Computed values

RbAu3Se2 [No. 164]
functional: mBEEF
E_form: -0.6 eV per atom

VPd3 [Pm-3m], +0.8% biaxial strain in the (111) plane
functional: optB88-vdW
remark: not the ground state
V/N: 15 Å3/atom
observed: unstrained VPd3 (I4/mmm): volume 14.34 Å³/atom (diffraction)